First-principles data

formula & symmetry & system & functional & remark & result & experiment \\
\hline
Li$_{2}$TaSbO$_{6}$ & R-3 & - & GGA-PBE & - & harmonic average of the effective mass of holes over crystal directions 2.277 m₀; Voigt–Reuss–Hill shear modulus 103.4 GPa; Hill-averaged Young's modulus 252.2 GPa; stiffness matrix element C11 273.6 GPa; stiffness matrix element C12 58.42 GPa & - \\
LiCaSb & P4/nmm & - & GGA-PBE & doubtful & m$_{e}$* 0.18 m₀ & - \\
AlInN2 & R-3m & - & GGA-PBEsol & - & volume per atom 10 Å³/atom & - \\
LiRuY$_{2}$ & Fm-3m & - & GGA-PBEsol & - & volume per atom 20 Å³/atom & - \\
B2NAs & Pm & +3% shear strain between [001] and [010] & r²SCAN+D4 & - & mean density of states in a window of roughly ±0.4 eV centred on E$_{F}$ 0.111 states/eV per atom & - \\
Pb$_{6}$SSe$_{2}$Te$_{3}$ & C2/m & +3.6% biaxial strain in the (001) plane & GFN1-xTB (tight binding) & - & strain-induced change in total energy 17.84 meV atom⁻¹; direction-averaged in-plane stress σ$_{ip}$ (positive for tension) 2.909 GPa & - \\
W3ReO12 & Pmm2 & - & SevenNet-l3i5 (machine-learned potential) & - & volume per atom 14 Å³/atom & - \\
c-BP & - & -3% uniaxial strain along [110] & GW (G0W0@PBEsol) & - & theoretical bandgap 1.6 eV & unstrained BP (F-43m): band gap 2.0 eV (300 K) \\
2H-WSe$_{2}$ & P6$_{3}$/mmc & -2.4% biaxial strain in the (0001) plane & optB88-vdW & - & strain-induced change in total energy 17.40 meV atom⁻¹; direction-averaged in-plane stress σ$_{ip}$ (positive for tension) -5.621 GPa & - \\
Cu$_{2}$CdTiTe$_{4}$ & I-42m & +1% uniaxial strain along [110], other dimensions held & GGA-PBEsol & doubtful: the gap is so narrow that the bands may be inverted & m$_{e}$* 0.71 m₀ & - \\
Y2ScGaN4 & R-3m & on the lattice of Y2ScInN4 & PBE0 & - & theoretical bandgap 2.3 eV & - \\
ZrNbTi$_{2}$Si$_{4}$ & Pmmm & - & PET-OMat-S (machine-learned potential) & without LO-TO splitting & highest phonon wavenumber at q = 0 (without LO–TO splitting) 385 1/cm & - \\
ZnFeNiO$_{4}$ & Imma & -1% biaxial strain in the (100) plane & GGA-PBE & - & theoretical bandgap 0.0 eV & - \\
In$_{3}$AlP$_{2}$Sb$_{2}$ & R3m & - & GGA-PBE & - & min. optical phonon freq. at Γ (imag. as negative) 22.64 1/cm & - \\
Al$_{3}$GaN$_{4}$ & Pm-3m & at 4 GPa & GGA-PBEsol & - & min. optical phonon freq. at Γ (imag. as negative) 228.6 1/cm & - \\
AgInOSe & P3m1 & - & GGA-PBE & - & volume per atom 21 Å³/atom & - \\
V$_{5}$C$_{2}$N$_{3}$ & R-3m & - & GGA-PBE & - & crystallographic density D$_{x}$ 6.019 g/cc; mean nearest-neighbour distance 2.058 Å; a 2.925 Å; lattice parameter c 35.83 Å; average of the 6 shortest interatomic distances from the V site 2.068 Å & - \\
RuCoIr$_{2}$Si$_{8}$ & P2/m & at 2.5 GPa & GGA-PBE & - & a 6.999 Å; unit-cell parameter b 3.857 Å; lattice parameter c 6.953 Å; crystallographic density D$_{x}$ 7.284 g/cc; mean nearest-neighbour distance 2.358 Å; average of the 8 shortest interatomic distances from the Ir site 2.464 Å & - \\
L12 ScPt3 & Pm-3m & - & r²SCAN & without LO-TO splitting & highest phonon wavenumber at q = 0 (without LO–TO splitting) 229 1/cm & - \\
RuHfSr$_{2}$O$_{6}$ & #87 & - & GGA-PBEsol & - & a 5.623 Å; lattice parameter c 8.055 Å; crystallographic density D$_{x}$ 7.183 g/cc; mean nearest-neighbour distance 2.108 Å; d$_{min}$(Hf–first shell) 2.055 Å; maximum first-shell bond length around hafnium 2.057 Å & - \\
SrTiO$_{3}$ & Amm2 & -3% uniaxial strain along [001] & rigid-ion Morse (force field) & doubtful & strain-induced change in total energy 9.278 meV atom⁻¹; uniaxial stress (+ tensile, − compressive) -8.350 GPa & - \\
Ga2AlB3N6 & Amm2 & - & PBE0@PBE & - & theoretical min. direct gap 4.931 eV & - \\
InP & P6$_{3}$mc & on the lattice of InAs & HSE & - & theoretical min. direct gap 0.608 eV & InP (P63mc): band gap 1.42 eV (nanostructure, 300 K, photoluminescence) \\
HfSSe & P3m1 & at 1 GPa & PBE+D3(BJ) & without LO-TO splitting & highest phonon wavenumber at q = 0 (without LO–TO splitting) 308 1/cm & - \\
CuPt-ordered In$_{2}$PAs & - & +1% uniaxial strain along [0001], other dimensions held & DFT-LDA & without LO-TO splitting & highest phonon wavenumber at q = 0 (without LO–TO splitting) 305 1/cm & - \\
TeCr$_{3}$O$_{8}$ & Pm & - & GGA-PBE & - & average of the 6 shortest interatomic distances from the Te site 2.114 Å & - \\
Hf$_{2}$W & Fmmm & on the lattice of Nb2W & GGA-PBEsol & - & mean nearest-neighbour distance 2.716 Å; average of the 14 shortest interatomic distances from the Hf site 3.001 Å & - \\
NbMoO$_{5}$ & Amm2 & at 8 GPa & GGA-PBE & - & maximum first-shell bond length around oxygen 2.072 Å; ΔV/V -4.021 % & - \\
SrCaHf$_{2}$O$_{6}$ & Pmm2 & - & GGA-PBEsol & - & m$_{e}$* 0.74 m₀ & - \\
ScInAlN$_{3}$ & P3m1 & -2.25% biaxial strain in the (10-10) plane & DFT-LDA & - & theoretical bandgap 1.5 eV & - \\
Sr$_{2}$Mn$_{2}$O$_{5}$ & P4/mmm & no spin & LAK & doubtful: it includes the strain energy of another functional's geometry & energy difference ΔE with respect to the ferromagnetically initialised state 2368 meV per Mn atom & - \\
Nb$_{3}$V$_{2}$N$_{5}$ & I4/mmm & -1.5% biaxial strain in the (001) plane & GGA-PBEsol & - & net magnetic moment μ 0.2 μ_B/atom & - \\